| Formula | Space group | Case | Functional | Remark | Result | measured |
|---|---|---|---|---|---|---|
| HgCdSBr | Cmmm | - | AM05 | - | lattice parameter a 9.622 angstrom; unit-cell parameter b 17.074 angstrom; lattice parameter c 5.378 angstrom | - |
| wurtzite beryllia | P6₃mc | - | r2SCANh | - | B0 230 GPa | bulk modulus 224.4 GPa (wurtzite, 298 K, adiabatic, Hill average from single-crystal constants, ultrasonic pulse) |
| β-silver(I) molybdate | - | - | vdW-DF-cx | - | lattice parameter a 9.257 angstrom | a = 9.318 Å (298 K, diffraction) |
| Pd3P2S8 | P-3m1 | - | revPBE | it relaxed far from the starting structure | lattice parameter a 7.377 angstrom; lattice parameter c 11.803 angstrom | a = 6.836, c = 7.239 Å (diffraction) |
| NaCl-type yttrium monosulfide | - | - | r2SCAN | - | vL 5.87 km/s; θ_Debye 362 K | longitudinal speed of sound 5794 m/s (NaCl type, polycrystal), Debye temperature 358 K (single crystal, calorimetric, low-temperature specific heat) |
| xenotime yttrium orthophosphate | - | - | BEEF-vdW | - | average volume per atom 12 Å³/atom | volume 11.94 Å³/atom (diffraction) |
| sillenite bismuth silicon oxide | - | structure relaxed at the r²SCAN level | G0W0@PBE | - | calculated energy gap 3.6 eV | band gap 3.4 eV (80 K, photocurrent excitation) |
| rhombohedral boron carbide | R-3m | - | PBE+D3 | - | B0 232 GPa | bulk modulus 241 GPa (polycrystal, 295 K, ultrasonic pulse-echo overlap) |
| lithium zinc nitride | F-43m | structure relaxed at the r²SCAN level | mTASK | - | calculated minimum vertical gap between the valence and conduction bands 1.30 eV | band gap 1.91 eV (at an unstated temperature) |
| alpha-silver gallium oxide | - | - | r2SCAN | - | formation energy from the elements -1.4 eV per atom | - |
| Rb2CuVS4 | Fddd | - | vdW-DF-cx | - | lattice parameter a 5.395 angstrom; unit-cell parameter b 13.188 angstrom; lattice parameter c 23.197 angstrom | a = 5.448, b = 13.31, c = 23.431 Å (X-ray diffraction, on the paper's own axes) |
| hP12-WB2 | P63/mmc | - | revPBE | - | formation energy from the elements -0.3 eV per atom | - |
| C14 ScOs₂ | - | - | HSE06 | - | formation energy from the elements -0.4 eV per atom | - |
| Cd₁₂Ge₁₇B₈O₅₈ | P-4 | - | HSE06 | - | lattice parameter a 14.982 angstrom; lattice parameter c 4.714 angstrom | a = 14.928, c = 4.697 Å (293 K, diffraction) |
| Cr2N | P-31m | - | r2SCAN+rVV10 | - | local spin moment on Cr 1.94 Bohr magnetons | - |
| indium(III) bromide | C2/m | - | r2SCAN0 | - | calculated minimum vertical gap between the valence and conduction bands 5.08 eV | - |
| LaFe4Sb12 | Im-3 | - | r2SCAN+D3 | - | C33 205 GPa; C44 55.9 GPa; C66 55.9 GPa | - |
| ferrous sulphate | Pnma | - | vdW-DF3-opt2 | - | calculated energy gap 0.2 eV | - |
| YAB (YAl3(BO3)4) | R32 | - | PBEsol | - | formation energy from the elements -2.9 eV per atom | - |
| NaBaP₃O₉ | P2₁2₁2₁ | - | HSE06 | - | calculated energy gap 7.4 eV | - |
| andradite (Ca₃Fe₂Si₃O₁₂) | - | - | vdW-DF2 | - | B0 131 GPa | bulk modulus 157 GPa (andradite garnet, adiabatic) |
| B2 cesium chloride | - | - | BLYP | - | isotropic shear modulus 5.27 GPa; E (polycrystalline average) 13.8 GPa; Poisson's ratio of a randomly oriented polycrystal 0.311; C11 29.0 GPa; C12 3.8 GPa; C13 3.8 GPa | shear modulus 10.14 GPa (CsCl type, 286 K, Hill average from single-crystal constants, ultrasonic pulse), Young's modulus 25 GPa, Poisson's ratio 0.27, C11 36.4 GPa (cesium chloride), C12 8.82 GPa (CsCl type, single crystal, 298 K, adiabatic) |
| spinel cadmium chromium sulfide | - | - | PBE+D3 | D3 may have made this false | local spin moment on Cr 2.68 Bohr magnetons | ordered moment 3 μB (normal cubic spinel, single crystal, for Cr, 2 K, SQUID magnetometry) |
| La3S4 | I-43d | - | BEEF-vdW | - | B0 70 GPa | bulk modulus 71.3 GPa (experimental value quoted in Table 1) |
| orthoferrosilite (ferrous metasilicate) | - | - | rev-vdW-DF2 | it relaxed far from the starting structure; in its own antiferromagnetic order | magnetic moment per atom 0.0 Bohr magnetons per atom | - |
| lithium trihydrogen selenite | Pc | - | HSE06 | - | average volume per atom 11 Å³/atom | volume 10.77 Å³/atom (diffraction) |
| cubic CsPbCl3 | Pm-3m | - | r2SCAN, corrected for spin-orbit coupling | - | formation energy from the elements -1.7 eV per atom | - |
| chalcopyrite cadmium germanium arsenide | I-42d | - | optB88-vdW | - | average volume per atom 26 Å³/atom | - |
| Cr3Si-type triniobium aluminide | - | - | revTPSS | - | formation energy from the elements -0.2 eV per atom | formation enthalpy -77 kJ/mol (powder, 298 K, Knudsen effusion vapour pressure) |
| Ba2V2Te2O11 | P21/m | - | vdW-DF-cx | - | formation energy from the elements -2.3 eV per atom | - |
| KI | Fm-3m | - | optB86b-vdW | - | formation energy from the elements -1.5 eV per atom | formation enthalpy -327.6 kJ/mol (NaCl type, 298 K) |
| LiIO3 | P63 | - | HSE06+D3 | of the electrons alone, at long wavelengths | refractive index 1.85; birefringence δ 0.129 | refractive index 1.883 (hexagonal, at 633 nm), size of the birefringence 0.15 (α, single crystal, approximate, no - ne) |